Calculated properties

When cubic KAgGeF₆ (F4̄3m, #216) is calculated with GGA-PBE, the compression modulus is 38 GPa.
We ran PET-OMat-S (machine-learned potential) on hexagonal HfTi₅O₆ (P6̄, #174) and found that its compression modulus is 215 GPa.
We ran EAM (force field) on W3Ta (P2/m) and found that its compression modulus is 278 GPa.
When rhombohedral Li₂ZrSO₆ (R3, #146) is calculated with PET-OMat-S+D3(BJ) (machine-learned potential), the compression modulus is 154 GPa.
We ran PET-MAD-S 1.6 (machine-learned potential) on cubic WS₂ (Fd3̄m, #227) and found that its compression modulus is 90 GPa. Measurements on WS2 (P63/mmc) find a bulk modulus of 61 GPa.
We ran SevenNet-0+D3(BJ) (machine-learned potential) on hexagonal Bi₂GaInO₆ (P6̄m2, #187) and found that its compression modulus is 143 GPa.
When FeCo2Pt (Cm) is calculated with EAM (force field), the compression modulus is 181 GPa.
We ran optB88-vdW on trigonal Pb₃S₂Se (P3̄m1, #164) and found that its compression modulus is 55 GPa.
When CsCl-type CoAl is calculated with GGA-PBE, the compression modulus is 182 GPa. When it is measured, the bulk modulus is 162 GPa (CsCl type).
We ran PET-OMat-S+D3(BJ) (machine-learned potential) on trigonal Ga₂AsSb (P3m1, #156) (in the Al₂AsSb lattice) and found that its compression modulus is 57 GPa.
We ran MACE-MPA-0 (machine-learned potential) on hexagonal Ti₂Al₃C₄ (P6₃/mmc, #194) and found that its compression modulus is 219 GPa.
When epsilon-TaN (P6̄2m, #189) is calculated with GGA-PBEsol, the compression modulus is 327 GPa. Experimentally, TaN (P-62m) has a bulk modulus of 288 GPa (powder, synchrotron X-ray diffraction in a diamond anvil cell).
When hexagonal NaAgSn (P6₃/mmc, #194) is calculated with SevenNet-0 (machine-learned potential), the compression modulus is 51 GPa.
When orthorhombic ScTaIn₂ (Cmmm, #65) is calculated with PET-OMat-S (machine-learned potential), the compression modulus is 97 GPa.
When rhombohedral HfTaC (R3m, #160) is calculated with SevenNet-0 (machine-learned potential), the compression modulus is 207 GPa.
We ran PET-MAD-S 1.6 (machine-learned potential) on rhombohedral Li₄AgBr₅ (R3̄m, #166) and found that its compression modulus is 31 GPa.
We ran PBE+D3(BJ) on Ga3P2As (Imm2) and found that its compression modulus is 79 GPa.
When Al2SbAs (P-4m2) is calculated with GGA-PBE, the compression modulus is 57 GPa.
We ran GGA-PBE on GaP (F-43m) (on the lattice of InP) and found that its compression modulus is 18 GPa. In experiments on unstrained GaP (zincblende, F-43m), the bulk modulus is 88.7 GPa.
When orthorhombic Hf₂GeSiO₈ (Cmmm, #65) is calculated with MACE-MPA-0 (machine-learned potential), the compression modulus is 212 GPa.
When SnSi5C6 (P31m) is calculated with GGA-PBE, the compression modulus is 196 GPa.
We ran PET-MAD-S 1.6 (machine-learned potential) on monoclinic YSc₃Al₂N₆ (Cm, #8) and found that its compression modulus is 158 GPa.
When cubic Li₂PtSb (F4̄3m, #216) is calculated with PET-OMAD-S (machine-learned potential), the compression modulus is 84 GPa.
We ran PET-OMat-S (machine-learned potential) on tetragonal TaNiAl₂ (I4/mmm, #139) and found that its compression modulus is 139 GPa.